First-principles data

r2SCAN gives monoclinic LiLaC₄ (C2, monoclinic) a V/N of 16.8 Å³/atom.
r2SCAN predicts that trigonal MnNiAs₂ (P3̄m1, trigonal) has a B0 of 86 GPa.
r2SCAN predicts that orthorhombic boron phosphate (BPO₄) (C222₁, orthorhombic) has a ρ of 2.86 g/cm³ and a cohesive energy of the solid of 5.95 eV per atom. As measured, BPO4 (I-4) has a density of 2.81 g/cm³.
HSE06 gives tetragonal AgMn₂InTe₄ (I4̄2m, tetragonal) a calculated minimum direct band gap of 2.13 eV.
r2SCAN predicts that hexagonal Laves phase YbOs₂ (ISPIN = 1) has a V/N of 17.4 Å³/atom.
G0W0@r2SCAN predicts that rhombohedral Li₇N₂Cl (R3̄m, rhombohedral) (start: r²SCAN) has a min. Eg^dir (G0W0, r2SCAN start) of 3.11 eV and a smallest vertical gap minus band gap by single-shot GW on r2SCAN orbitals of 0.09 eV.
r2SCAN+rVV10 predicts that tetragonal PbF₃ (P4₂/mcm, tetragonal) has a relative Pb(s) contribution to the VB-edge states of 38 %.
PBEsol+DMFT at 600 K with a fixed double counting gives tetragonal Ti₂OTe₂ (I4/mmm, tetragonal) (double counting: fixed, kelvin: 600) a percentage of magnetic-ion-derived states at the poorer edge of the DMFT gap Eg, reported as 0 if Eg is zero or set by a wide band of 0.0 %.
PBE predicts that Mg3B2O2 (R-3m) has a V/N of 9.7 Å³/atom.
r2SCAN+U gives cubic Rb₂CoF₆ (Fm3̄m, cubic) a ρ of 3.82 g/cm³.
r2SCAN+rVV10 predicts that hexagonal RbLuS₂ (P6₃/mmc, hexagonal) has an enthalpy of formation of -2.09 eV per atom.
r2SCAN gives hexagonal VCo₃B₂ (P6/mmm, hexagonal) a site magnetic moment (max.) of 1.70 μ_B, a spontaneous magnetization of 0.15 T, an abs((N_↑ − N_↓)/(N_↑ + N_↓)) at EF of 44 % and a magnetic energy difference ΔE = E_other − EFM (lowest-energy other order) of 20 meV per magnetic atom.
r2SCAN+rVV10 gives orthorhombic SrFe₂OS₂ (Pmmn, orthorhombic) a site magnetic moment (max.) of 2.91 μ_B, a spontaneous magnetization of 0.00 T and a magnetic energy difference ΔE = E_other − EFM (lowest-energy other order) of -81 meV per magnetic atom. When it is measured, the ordered moment is 3.31 μB (for Fe, 10 K, neutron powder diffraction).
r2SCAN+U fit to orders predicts that trigonal CsV(SO₄)₂ (P3̄, trigonal) has a spin-wave bandwidth from exchange constants fitted to magnetic orderings of 2 meV and a paramagnetic Curie temperature θp by total-energy mapping of magnetic orders of 4 K.
r2SCAN predicts that KN3 (C2/m) has a formation energy with respect to competing phases of 23 meV/atom.
r2SCAN gives tetragonal RbMnCrS₂ (P4₂/mmc, tetragonal) a site magnetic moment (max.) of 3.83 μ_B and a spontaneous magnetization of 0.00 T.
r2SCAN predicts that La2Pt3Zn14 (R-3m) has a net magnetic moment μ of 0.00 Bohr magnetons per atom.
r2SCAN predicts that orthorhombic NaTiO(AsO₄) (Cmme, orthorhombic) has a V/N of 14.1 Å³/atom.
r2SCAN+U predicts that orthorhombic CsFe₂F₇ (Immm, orthorhombic) has a site magnetic moment (max.) of 4.03 μ_B, a spontaneous magnetization of 0.00 T and a magnetic energy difference ΔE = E_other − EFM (lowest-energy other order) of -127 meV per magnetic atom.
HSEsol predicts that SrCa2P2 (P-3m1) has a net magnetic moment μ of 0.00 Bohr magnetons per atom.
r2SCAN+U predicts that KV2Br6 (R3) has a site magnetic moment (max.) of 2.57 μ_B, a spontaneous magnetization of 0.22 T and a magnetic energy difference ΔE = E_other − EFM (lowest-energy other order) of 3.3 meV per magnetic atom.
HSEsol gives spinel ZnSc₂S₄ a V/N of 20.2 Å³/atom.
r2SCAN gives tetragonal Cs₂AlHF₄ (P4/mmm, tetragonal) a V/N of 20.7 Å³/atom.
r2SCAN gives tetragonal CaSc₂ZrN₄ (I4/mmm, tetragonal) a ρ of 4.69 g/cm³, a formation energy with respect to competing phases of 92 meV/atom and a cohesive energy of the solid of 6.25 eV per atom.